Simulation summary

Q: What does DD-PBE0+SOC give for AlMnSi in #62?
A: The computed maximum bandgap in the neighbourhood of the Fermi energy is 0.909 eV and the computed E_LUMO − E_HOMO is 0.909 eV.

Q: What does HSE06 give for Ni on the Ag site (Ni_Ag) in Cu₂AgPS₄ in #31 (sublattice concentration 1/4)?
A: The computed maximum bandgap in the neighbourhood of the Fermi energy is 2.046 eV, the computed E_LUMO − E_HOMO is 2.046 eV, the total spin magnetic moment of the cell is 1 Bohr magnetons and the maximum local spin moment is 0.924 Bohr magnetons.

Task: estimate the HSE06 result for a neutral In-on-Mg antisite in MgInF5 in C2/c (28-atom cell).
Answer: computed maximum bandgap in the neighbourhood of the Fermi energy 6.120 eV and computed E_LUMO − E_HOMO 0.000 eV

Q: What does HSE06 give for Zn₂Cd₃MgO₆ in #6?
A: The computed maximum bandgap in the neighbourhood of the Fermi energy is 1.664 eV and the computed E_LUMO − E_HOMO is 1.664 eV.

Q: What does LC-ωPBE give for a neutral Li interstitial in Li3As in P63/mmc (24-atom cell) (remark: doubtful)?
A: The computed maximum bandgap in the neighbourhood of the Fermi energy is 1.753 eV, the total spin magnetic moment of the cell is 0.500 Bohr magnetons and the maximum local spin moment is 0.015 Bohr magnetons.

Q: What does r2SCAN0 give for Sc on the Mg site (Sc_Mg) in MgSiO₃ post-perovskite in #63 (sublattice concentration 1/6)?
A: The computed maximum bandgap in the neighbourhood of the Fermi energy is 5.161 eV, the computed E_LUMO − E_HOMO is 2.874 eV, the total spin magnetic moment of the cell is 1 Bohr magnetons and the maximum local spin moment is 0.777 Bohr magnetons.
As measured, undoped MgSiO3 (enstatite, Pbca) has a band gap of 8.8 eV (300 K, normal-incidence specular reflectance).

Q: What does evGW0@r2SCAN give for a neutral S-site vacancy (V_S) (next to 4 Ca and 1 Sn) in SnCa₂S₄ in #55 (periodic cell with 28 atoms)?
A: The computed maximum bandgap in the neighbourhood of the Fermi energy is 1.351 eV and the computed E_LUMO − E_HOMO is 1.351 eV.
In the lab, undoped SnCa2S4 (orthorhombic) shows a band gap of 2.32 eV.

Q: What does PBEsol give for P on the Se site (P_Se) in ZnSe in #136 (sublattice concentration 1/16)?
A: The computed maximum bandgap in the neighbourhood of the Fermi energy is 1.364 eV and the computed E_LUMO − E_HOMO is 0.000 eV.
When undoped ZnSe (sphalerite, F-43m) is measured, the band gap is 2.58 eV (at Γ).

Task: estimate the r2SCANh result for Al₂CdS₃Se in #1.
Answer: computed maximum bandgap in the neighbourhood of the Fermi energy 3.671 eV and computed E_LUMO − E_HOMO 3.671 eV

Task: estimate the r²SCAN result for CdCsN₃O₆ in #146.
Answer: computed maximum bandgap in the neighbourhood of the Fermi energy 2.816 eV and computed E_LUMO − E_HOMO 2.816 eV

Task: estimate the M08-SO result for Al₃Ga₂BN₆ in #146.
Answer: computed maximum bandgap in the neighbourhood of the Fermi energy 7.634 eV and computed E_LUMO − E_HOMO 7.634 eV

Q: What does B1WC give for a neutral Cs vacancy in CsAuZnSe2 in C2/m (30-atom cell)?
A: The computed maximum bandgap in the neighbourhood of the Fermi energy is 2.714 eV and the computed E_LUMO − E_HOMO is 0.000 eV.

Task: estimate the HSE06 result for Al on the Te site (Al_Te) in BaH₂TeO₂F₄ in #31 (sublattice concentration 1/4).
Answer: computed maximum bandgap in the neighbourhood of the Fermi energy 3.724 eV, computed E_LUMO − E_HOMO 1.976 eV, total spin magnetic moment of the cell 1 Bohr magnetons and maximum local spin moment 0.180 Bohr magnetons
In experiments on undoped BaH2TeO2F4 (Pmn21), the optical gap is 5.9 eV.

Task: estimate the HSE06 result for GaMnMg₂N₄ in #31.
Answer: computed maximum bandgap in the neighbourhood of the Fermi energy 1.600 eV, computed E_LUMO − E_HOMO 1.600 eV and maximum local spin moment 1.897 Bohr magnetons

Task: estimate the HSE06 result for InSiTe₃ in #162.
Answer: computed maximum bandgap in the neighbourhood of the Fermi energy 0.960 eV and computed E_LUMO − E_HOMO 0.960 eV

Q: What does PBEsol give for Ta on the Zr site (Ta_Zr) (site 2 of 2) in ZrCaGeO₅ in #2 (sublattice concentration 1/4)?
A: The computed maximum bandgap in the neighbourhood of the Fermi energy is 3.498 eV and the computed E_LUMO − E_HOMO is 0.000 eV.

Q: What does HSE06 give for Sr₃GeO₅ in #140?
A: The computed maximum bandgap in the neighbourhood of the Fermi energy is 4.415 eV and the computed E_LUMO − E_HOMO is 4.415 eV.

Q: What does PBE0 give for FeGe₅N₆O₃ in #1 (dopants far apart)?
A: The computed maximum bandgap in the neighbourhood of the Fermi energy is 1.692 eV, the computed E_LUMO − E_HOMO is 1.588 eV, the total spin magnetic moment of the cell is 8 Bohr magnetons and the maximum local spin moment is 3.717 Bohr magnetons.

Q: What does PBEsol give for Ge on the Al site (Ge_Al) in AlNaRb₂H₆ in #225 (sublattice concentration 1/4)?
A: The computed maximum bandgap in the neighbourhood of the Fermi energy is 1.233 eV and the computed E_LUMO − E_HOMO is 0.000 eV.

Task: estimate the DD-RSH-CAM result for Cu₂SrGeS₄ in #154.
Answer: computed maximum bandgap in the neighbourhood of the Fermi energy 3.010 eV and computed E_LUMO − E_HOMO 3.010 eV
Measurements on Cu2SrGeS4 (trigonal) find a band gap of 2.8 eV.

Task: estimate the HSE06 result for a neutral Cd-site vacancy (V_Cd) (site 4 of 4) in Hg₂Cd₄S₅Se in #156 (periodic cell with 36 atoms) (remark: doubtful: a hybrid seldom loses a moment, so this one has probably kept a false state from its start).
Answer: computed maximum bandgap in the neighbourhood of the Fermi energy 0.995 eV, computed E_LUMO − E_HOMO 0.000 eV, total spin magnetic moment of the cell 0.000 Bohr magnetons and maximum local spin moment 0.000 Bohr magnetons

Task: estimate the HSE03 result for Sn on the Cd site (Sn_Cd) in zinc blende CdSe in #216 (sublattice concentration 1/16).
Answer: computed maximum bandgap in the neighbourhood of the Fermi energy 0.860 eV and computed E_LUMO − E_HOMO 0.860 eV
As measured, undoped CdSe (sphalerite, F-43m) has a band gap of 1.7 eV (300 K, direct).

Task: estimate the PBEsol result for Bi on the Cd site (Bi_Cd) in CdB₂GeO₆ in #148 (sublattice concentration 1/4).
Answer: computed maximum bandgap in the neighbourhood of the Fermi energy 3.423 eV and computed E_LUMO − E_HOMO 0.000 eV

Q: What does HSE06 give for Hf2Ni2GaBi in Fdd2?
A: The computed maximum bandgap in the neighbourhood of the Fermi energy is 0.457 eV and the computed E_LUMO − E_HOMO is 0.457 eV.